First-principles data

Formula, Symmetry, measured, Theory, Result
Y4AuSe3, Cmmm, -, r2SCAN, Y 4d PDOS per atom integrated over occupied states 2.1; DOS-weighted average of E − E_F over occupied Y 4d states -3.03 eV; Au 5d PDOS per atom integrated over occupied states 9.5; DOS-weighted average of E − E_F over occupied Au 5d states -5.31 eV; Se 4p PDOS per atom integrated over occupied states 4.6; DOS-weighted average of E − E_F over occupied Se 4p states -4.72 eV
La2PdZn2, C2/m, -, r2SCAN, Fermi-level DOS projected onto La 5d orbitals (per eV per La atom) 1.02; Fermi-level DOS projected onto La 4f orbitals (per eV per La atom) 0.12; Fermi-level DOS projected onto Pd 4d orbitals (per eV per Pd atom) 0.13; Fermi-level DOS projected onto Zn 3d orbitals (per eV per Zn atom) 0.009
AmICl, Pnma, -, HSE06, calculated band gap 2.1 eV
Al3Sc7, Immm, -, r2SCAN, mean Bader charge on scandium atoms 1.09 e; mean Bader charge on aluminum atoms -2.39 e
AgAcO2, P6_3/mmc, -, r2SCAN shifted to the HSE06 gap, RI (long-wavelength limit) 2.00; optical permittivity ε_opt 3.99; refractive index at 589 nm 2.06; zero-frequency electronic birefringence Δn(0) 0.042; birefringence at 589 nm 0.059; Abbe number 21
Ir12Ca2Si7, P-6, -, r2SCAN, bulk modulus B 237 GPa
Mg2ScCa, P4/mmm, -, r2SCAN, interband imaginary permittivity ε″ at 0.5 eV 55; interband imaginary permittivity ε″ at 0.75 eV 37; interband imaginary permittivity ε″ at 1 eV 20; interband imaginary permittivity ε″ at 1.25 eV 17; interband imaginary permittivity ε″ at 1.5 eV 12; interband imaginary permittivity ε″ at 2 eV 12
Ni7GeSi2, I4/mmm, -, r2SCAN, volume-normalized absorption cross section of a small nanosphere in water (400–700 nm) 21 μm²/μm³; volume-normalized absorption cross section of a small nanosphere in water (700–1350 nm) 4.1 μm²/μm³
AlAu4Ag3, P4/mmm, -, r2SCAN, worst-axis ρ_0λ 13.6 ×10⁻¹⁶ Ω m²
Pd9NbZr2, P4/mmm, -, r2SCAN, atomic volume 16 A^3/atom
ZnNi9Sb2, P4/mmm, -, r2SCAN, elastic constant C11 285 GPa; elastic constant C12 134 GPa; elastic constant C13 149 GPa; elastic constant C33 254 GPa; elastic constant C44 106 GPa; elastic constant C66 96.0 GPa
PuGaTl2Br6, P2_1/c, -, r2SCAN+U, opposite-spin valence band edge below the VBM 0.36 eV; opposite-spin conduction band edge above the CBM 1.51 eV
Pt2Cu2Ge, R-3m, -, r2SCAN, mean Bader charge on platinum atoms -0.58 e; mean Bader charge on copper atoms 0.24 e; mean Bader charge on germanium atoms 0.69 e
AgMgSc, I4mm, -, r2SCAN, mean Sc Bader volume 15.2 Å³; mean Mg Bader volume 15.2 Å³; mean Ag Bader volume 31.4 Å³
Cu3Ni9Ta4, Pmm2, -, r2SCAN, mean Bader charge on tantalum atoms 1.34 e; mean Bader charge on nickel atoms -0.49 e; mean Bader charge on copper atoms -0.31 e
ScCu4Zn2Al, R-3m, -, r2SCAN, avg. Im ε_inter for λ from 800 to 2500 nm 36
Bi2In, I4/mmm, -, r2SCAN+rVV10, real relative permittivity (n² − k²) at 633 nm -12; imaginary part of the dielectric function at 633 nm 31
ZnPtPd6, Fm-3m, -, r2SCAN, density of states at the Fermi energy including spin-orbit interaction 1.29 per eV per atom
LaAg(SeO4)2, P-3m1, -, r2SCAN, Ag 4d PDOS per atom integrated over occupied states 9.9; centroid of the occupied Ag 4d PDOS (E_VBM = 0) -0.84 eV; La 5d PDOS per atom integrated over occupied states 1.1; centroid of the occupied La 5d PDOS (E_VBM = 0) -4.10 eV; La 4f PDOS per atom integrated over occupied states 0.2; centroid of the occupied La 4f PDOS (E_VBM = 0) -2.92 eV
MnTi5P6O24, P1, -, HSE06, calculated minimum direct band gap 1.37 eV
FeAg3F7, Cmmm, -, r2SCAN+U, E_f -1.8 eV per atom
Hf4FeAl, P4/mcc, -, r2SCAN, Fermi-level DOS projected onto Hf 5d orbitals (per eV per Hf atom) 0.75; Fermi-level DOS projected onto Fe 3d orbitals (per eV per Fe atom) 0.52; Fermi-level DOS projected onto Al 3p orbitals (per eV per Al atom) 0.36
GaRuCa2, R3m, -, r2SCAN+rVV10, volume-normalized absorption cross section of a small nanosphere in water (400–700 nm) 25 μm²/μm³; volume-normalized absorption cross section of a small nanosphere in water (700–1350 nm) 8.1 μm²/μm³
Bi2Y2Cs2S, I4/mmm, -, r2SCAN+rVV10, intraband plasma frequency 1.17 eV; square root of the mean-square Fermi velocity 2.57 ×10⁵ m/s; product of resistivity and mean free path 109 ×10⁻¹⁶ Ω m²; minimum plasma frequency 0.65 eV; max. plasma freq. 1.35 eV; ρλ product along the best axis 89.6 ×10⁻¹⁶ Ω m²
CsAgSe2O8, C2/m, -, r2SCAN, O 2p PDOS per atom integrated over occupied states 4.8; centroid of the occupied O 2p PDOS (E_VBM = 0) -2.15 eV
NbS2BrCl, P-1, -, HSE06, calculated band gap 2.4 eV
Al2Os2GdB, P4/mmm, -, r2SCAN, Gd-site V_zz -12.6 ×10²¹ V/m²; η of the EFG at Gd 0.00; magnitude of the Gd quadrupole coupling constant 387 MHz; position of the highest-frequency peak in the gadolinium NQR spectrum 193 MHz; Al-site V_zz -1.03 ×10²¹ V/m²; η of the EFG at Al 0.00
gamma-Zr(H2PO4)(PO4)·2H2O, -, -, r2SCAN+rVV10, bulk modulus B 30 GPa
TiTbSi, P4/nmm, -, r2SCAN, Ti-site V_zz -0.98 ×10²¹ V/m²; η of the EFG at Ti 0.03; magnitude of the Ti quadrupole coupling constant 5.86 MHz; position of the highest-frequency peak in the titanium NQR spectrum 1.25 MHz; Si-site V_zz 0.61 ×10²¹ V/m²; η of the EFG at Si 0.00
half-Heusler RuHfSb, -, -, r2SCAN, E_f -0.6 eV per atom
CuIn8, I4/mmm, -, r2SCAN, electronic density of states at the Fermi level N(E_F) 0.40 per eV per atom
SnZnSb2, I-42d, "longitudinal speed of sound = 4.028 km/s (polycrystal, 295 K, ultrasonic pulse echo), transverse speed of sound = 2.3 km/s (corrected for porosity, at room temperature, by ultrasonic pulse echo, on a sintered polycrystal of 85% density), mean speed of sound = 2.558 km/s (polycrystal, 295 K, Debye average of pulse-echo speeds extrapolated to zero porosity), Debye temperature = 243 K (polycrystal, from elastic constants, from pulse-echo speeds of sound extrapolated to zero porosity)", r2SCAN+rVV10, bulk-to-shear modulus ratio 1.84; P-wave velocity V_P 3.89 km s⁻¹; transverse wave speed c_T 2.18 km s⁻¹; average sound velocity 2.43 km s⁻¹; T_D 230 K; minimum lattice thermal conductivity 0.46 W/(m·K)